| formula | space group | system | functional | remark | result | expt. |
|---|---|---|---|---|---|---|
| CuGaSe2 | Pmn21 | +2% biaxial strain in the (100) plane, other dimensions held | PET-MAD-S 1.6 (machine-learned potential) | - | strain energy 7.576 meV atom⁻¹; mean in-plane stress σ∥ (positive = tensile) 2.634 GPa | - |
| rhombohedral ordered SnSe₀.₅Te₀.₅ | R-3m, no. 166 | - | MACE-MPA-0 (machine-learned potential) | - | ΔEf -0.37 eV/atom | - |
| monoclinic CoAuSb₄ | C2/m, no. 12 | same cell size and shape as CoAuBi₄ | DFT-LDA | - | DOS within ~0.2 eV of EF 0.640 states/eV per atom | - |
| monoclinic NiZnGa₄ | C2/m, no. 12 | ε_biax = -2.25% in the (001) plane, all other strains zero | DFT (PBE) | - | DOS within ~0.2 eV of EF 0.305 states/eV per atom | - |
| hexagonal IrCu | P-6m2, no. 187 | - | MACE-MPA-0 (machine-learned potential) | - | ΔEf 0.10 eV/atom | - |
| Nb2SiC | P4/mmm | - | r2SCAN meta-GGA | - | volume 14.1 Å^3/atom | - |
| tetragonal Y₂ScInN₄ | I-4m2, no. 119 | - | PBE+D2 | - | volume 13.4 Å^3/atom | - |
| Pd | Fm-3m | - | DFT (PBE) | - | volume 15.3 Å^3/atom | volume = 14.71 Å³/atom (diffraction) |
| rhombohedral SnTiN₂ | R-3m, no. 166 | - | DFT (PBEsol) | - | DOS within ~0.2 eV of EF 0.177 states/eV per atom; mean Fermi velocity ⟨vF⟩ 2.870 10⁵ m/s | - |
| monoclinic Mg₂InVO₆ | Cc, no. 9 | - | r2SCAN+rVV10 | doubtful: it includes the strain energy of another functional's geometry | ΔEf -2.50 eV/atom | - |
| trigonal Cu₂GaAlO₄ | P-3m1, no. 164 | ε_biax = +3.6% in the (10-10) plane, all other strains zero | MACE-MPA-0 (machine-learned potential) | - | strain energy 32.64 meV atom⁻¹; mean in-plane stress σ∥ (positive = tensile) 12.13 GPa | - |
| KNbO3 | P4mm | +2.25% biaxial strain in the (001) plane | DFT-LDA | doubtful | double refraction (ne − no) -0.069 | unstrained KNbO3 (Amm2): size of the birefringence = 0.1478 (single crystal) |
| W2CoAl5 | P4/mmm | - | MACE-MPA-0 (machine-learned potential) | - | volume 14.2 Å^3/atom | - |
| orthorhombic CrCl₂ | Pnn2, no. 34 | - | PBE0 | - | largest on-site spin moment 3.698 μB | CrCl2 (Pnnm): ordered moment = 3.68 μB (for Cr, 4.2 K) |
| monoclinic Al₆P₃As₂Sb | Cm, no. 8 | - | MACE-MPA-0+D3(BJ) (machine-learned potential) | without LO-TO splitting | ω_max(Γ) 434 cm-1 | - |
| rhombohedral BiFeS₃ | R3m, no. 160 | under 4 GPa | DFT (PBEsol) | - | unit-cell edge length a 6.364 Å; unit-cell parameter c 7.637 Å; density 6.714 g cm⁻³; mean nearest-neighbour distance 2.278 Å; shortest center-to-vertex distance in the Fe coordination polyhedron 2.188 Å; d_max from Fe to its first coordination shell 2.334 Å | - |
| orthorhombic Ag₃In₃Bi₂ | Pmm2, no. 25 | under 4 GPa | WC | - | DOS within ~0.2 eV of EF 0.393 states/eV per atom | - |
| B20 RuSi | - | [111] axis strained uniaxially by +1.5% | DFT (PBE) | - | minimum optical phonon frequency ω_min at the Γ point (imaginary modes negative) 158.0 cm-1 | - |
| hexagonal Cu₂InAlO₄ | P-6m2, no. 187 | under 4 GPa | DFT (PBEsol) | - | volume 11.4 Å^3/atom | - |
| 2H-CuAlO₂ | P6₃/mmc, no. 194 | biaxially strained by +1.2% in the (0001) plane | DFT (PBEsol) | without LO-TO splitting | ω_max(Γ) 820 cm-1 | unstrained CuAlO2 (delafossite, R-3m): highest zone-centre phonon = 767 cm⁻¹ (powder, Raman spectroscopy) |
| A15 Ta | - | - | DFT (PBE) | - | DOS within ~0.2 eV of EF 0.959 states/eV per atom; E − E_bcc 26.27 meV atom⁻¹ | - |
| 6H-SiC | P6₃mc, no. 186 | - | GFN1-xTB (tight binding) | - | relative total energy (P3m1 phase taken as zero) -2.83 meV atom⁻¹ | - |
| cubic BaCaTi₂O₆ | Fm-3m, no. 225 | - | rigid-ion Morse (force field) | - | volume 12.2 Å^3/atom | - |
| MnGeO3 | R3c | at 7.5 GPa | mBJ | not the ground state | computed E_gap 1.88 eV | - |